First-principles data

Formula; Space group; System; Functional; Remark; Result; experiment
BPC₂; -; (110)-oriented film, film thickness ca. 11 Å, Miller indices {112} referred to the underlying tetragonal lattice; DFT (PBEsol); -; theoretical band gap 0.37 eV; -
LiErO₂; I4₁/amd; -; revTPSS; -; net magnetic moment 0.75 μB/atom; -
Ti₂Co₃Al₃(112̄0) surface; R3m; 4.1 Å thick film; DFT (r2SCAN); doubtful; "density of states within about 0.2 eV of the Fermi level 0.727 states/eV per atom; spin polarisation near the Fermi level -26.93 %; largest spin moment on one atom 2.073 μB"; -
GaAl₄As₅; Imm2; V_As× center (next to 3 Al and 1 Ga), 30-atom supercell; DFT (PBEsol); -; "theoretical widest gap near the Fermi level 0.469 eV; theoretical gap between filled and empty levels 0.000 eV"; -
MnP-type PtSi(010) surface; -; 5.4 Å thick film; DFT-LDA; -; density of states within about 0.4 eV of the Fermi level 0.424 states/eV per atom; -
Li₄Cd₂SiGeO₈; Pm; V_Cd× center (site 1 of 2), 32-atom cell, chemical potentials of the pure elements; DFT (PBEsol); -; formation energy 5.35 eV; -
GaF3; R-3c; -; DFT (PBE); -; "lattice constant a 5.115 Å; lattice constant c 13.26 Å"; a = 5, c = 12.97 Å (VF3 type)
Sn₂PbSi; Pmm2; In_Sn center (next to 2 Pb and 2 Sn), 25% In doping; DFT (PBE); -; "lattice constant a 4.258 Å; lattice constant b 4.623 Å; lattice constant c 6.840 Å; mean distance from the doped site to its 4 nearest neighbours 2.907 Å; change in volume per atom -0.448 %"; -
B2 MgY; Pm-3m; -; MEAM (force field); -; volume 26.6 Å³/atom; volume = 27.20 Å³/atom (diffraction)
SnGeSe₂S₂; P2/m; -; optB88-vdW; -; volume 23.7 Å³/atom; -
Sc₂InGaO₆; R3; -; MACE-MPA-0+D3(BJ) (machine-learned potential); -; volume 11.5 Å³/atom; -
LaBiO₂I₂; -; Sn_Bi center in a sheet, substitution level 1/4; PBE+rVV10L; doubtful: it includes the strain energy of another functional's geometry; substitution energy 0.71 eV; -
K₂WCl₆; Fm3̄m; Cs_K center, substitution level 1/8; DFT (PBE); -; "lattice constant a 10.06 Å; mean distance from the doped site to its 12 nearest neighbours 3.637 Å; change in volume per atom 2.107 %"; -
rutile VO₂(100) surface; P4₂/mnm; 4.6 Å thick film; DFT (PBE); -; "mean distance to the nearest neighbour 1.806 Å; distance between the film's outermost nuclei 4.199 Å; shortest distance between two atoms 1.801 Å"; -
W₄Ni₃; Fmm2; Mn_W center (site 4 of 4), 25% Mn doping; DFT (PBE); -; "density of states within about 0.4 eV of the Fermi level 0.918 states/eV per atom; spin polarisation near the Fermi level -6.26 %; net spin moment of the cell 2.617 μB; largest spin moment on one atom 2.408 μB"; -
MgSn2Br6; P-31m; (10-10) surface, 12.3 Å film; MACE-MPA-0 (machine-learned potential); -; surface energy 0.13 J/m2; -
TaCuAl; Amm2; Cu_Al× center (next to 4 Al, 2 Cu and 6 Ta), 36-atom cell, chemical potentials of the pure elements; DFT (PBEsol); -; formation energy 0.58 eV; -
rock-salt NbC(001) surface; Fm3̄m; 11.2 Å thick film; PET-MAD-S 1.6 (machine-learned potential); -; surface energy 1.45 J/m2; NbC (Fm-3m): mean surface energy = 2.35 J/m²
Ga₂BiSb; P4mm; -; DFT-LDA; -; "density of states within about 0.4 eV of the Fermi level 0.323 states/eV per atom; energy of mixing from GaBi and GaSb in the P4/nmm structure 1.560 meV/atom"; -
TaC; P3m1; -; DFT (PBE); -; density of states within about 0.4 eV of the Fermi level 0.432 states/eV per atom; -
TaMoSe4; Pmmn; -; PBE+D3(BJ); doubtful; density of states within about 0.4 eV of the Fermi level 0.481 states/eV per atom; -
PbSnSSe; R3m; -; PET-OMat-S (machine-learned potential); -; volume 27.5 Å³/atom; -
WMo₃Se₈; P6̄m2; V_Se× center (site 1 of 4), 36-atom cell, chemical potentials of the pure elements; rev-vdW-DF2; -; formation energy 3.06 eV; -
IrSn₄; Ccce; -; DFT (PBE); -; "lattice constant a 6.424 Å; lattice constant b 11.69 Å; lattice constant c 6.370 Å; density 9.262 g/cm³; mean distance to the nearest neighbour 2.785 Å; shortest distance between two atoms 2.785 Å"; -